When cubic BN (+2.4% axial strain in the [110] direction) is calculated with PBE, the computed direct band gap is 8.346 eV. In experiments on BN (hexagonal (layered), P63/mmc), the smallest direct gap is 6.42 eV (film, 300 K, photocurrent excitation spectroscopy). We ran PBEsol on Cr2TaNbO8 [Imm2] and found that its total magnetic moment per atom is 0.50 μB/atom.